Calculated properties

[DFT-r2SCAN] tetragonal barium hydride chloride [P4/nmm, No. 129]: maximum zone-center phonon frequency without the nonanalytic correction = 894 cm⁻¹, frequency of the most intense IR-active mode = 722 cm⁻¹, fraction of the total IR intensity in the strongest line = 66 %, integrated intensity of the strongest infrared band = 2161 km/mol per formula unit, total IR intensity per unit volume = 47.02 km/mol per Å³
[DFT-r2SCAN] orthorhombic tantalum oxyphosphate [Pnma, No. 62]: volume = 14.6 Å³ per atom; vs measured: TaO(PO4) (P21/c): volume = 14.08 Å³/atom (diffraction)